crystal	space group	case	method	remark	volume [Å³ per atom]	experimental value
InB4N5	Imm2	-	HSE06	-	7.3	-
cobalt zinc germanide (Co2Zn2Ge)	P-3m1	uniaxially strained by -2.4% along [11-20]	PBEsol	-	13.0	-
ordered Cs0.5Rb0.5Na2CuS2	Cmmm	-	PBEsol	-	27.0	-
AlCd	P-3m1	4 + 4 superlattice	HSE06	-	20.0	-
KLi2As	Pmmn	-	PBEsol+D3	-	22.0	-
ordered Al2Te0.5S2.5	P1	-	r2SCAN	-	23.4	-
W2ZrS5Se	Cm	-	r2SCAN+rVV10	-	20.3	-
Ca2AlVO6	Fm-3m	-	PBEsol	-	10.3	-
intermetallic Ta3Nb2W	Cmmm	-	HSEsol	-	17.2	-
silver palladium oxide (AgPdO2)	Pmmm	-	PET-OMAD-S (machine-learned potential)	-	13.4	-
ordered Si0.25Ge0.75TeI	P1	-	rVV10	doubtful: it relaxed to a cell whose proportions differ from the given one's by over 8%	36.7	-
cubic BaF2	Fm-3m	-	PBEsol	-	19.5	volume = 19.86 Å³/atom (diffraction)